compound & space group & case & functional & remark & result & experimental value \\
\hline
ZnInAlS4 & I-4, #82 & +3% isotropic strain within the (100) plane & DFT (PBEsol) & - & softest optical mode frequency at q = 0 (negative if unstable) 87.48 cm-1; mean clamped-ion dielectric constant 5.766; mean long-wavelength refractive index 2.401 & - \\
V4MoAl & P4/mmm & at 6 GPa & HISS & - & calculated VBM–CBM gap 0.00 eV & - \\
TaAgGe2 & P4/nmm & - & WC & - & calculated VBM–CBM gap 0.00 eV & - \\
NaRhO2 & Fd-3m, #227 & - & DFT (PBEsol) & - & softest optical mode frequency at q = 0 (negative if unstable) 167.9 cm-1; Tr(κL)/3 at 300 K 23.84 W/mK; average lattice thermal conductivity of the isotopically pure crystal at 300 K 23.86 W/mK & - \\
BaZn2Ge2 & I4/mmm, #139 & - & HISS+SOC & - & calculated VBM–CBM gap 0.00 eV & - \\
Si4S7O & P1, #1 & - & HSE06+BSE & - & Eb (lowest direct exciton) 0.610 eV; n_BSE(589 nm) 2.385 & - \\
β-tin & I41/amd, #141 & -1.2% isotropic strain within the (100) plane & HSEsol & - & calculated VBM–CBM gap 0.00 eV & unstrained Sn (I41/amd): band gap 0 eV (a metal, no gap) \\
KHg2BSe2S2 & Pmn21, #31 & - & DFT (PBEsol) & - & mean atomic volume 23.3 Å³ per atom & - \\
AlInO2 & I4mm, #107 & -1% uniaxial strain parallel to [110] & hybrid DFT (HSE06) & - & calculated VBM–CBM gap 3.44 eV & - \\
NaIn2I3 & Immm, #71 & -1.5% isotropic strain within the (010) plane & DFT (r2SCAN) & - & mean atomic volume 38.8 Å³ per atom & - \\
Rb3SeO4H & P-43m, #215 & - & DFT (PBEsol) & doubtful: two programs disagree under PBEsol & electron effective mass 1.09 mₑ & - \\
In3GaO6 & Cmc21, #36 & at 12 gigapascals & PBEsol0 & - & calculated VBM–CBM gap 3.23 eV & - \\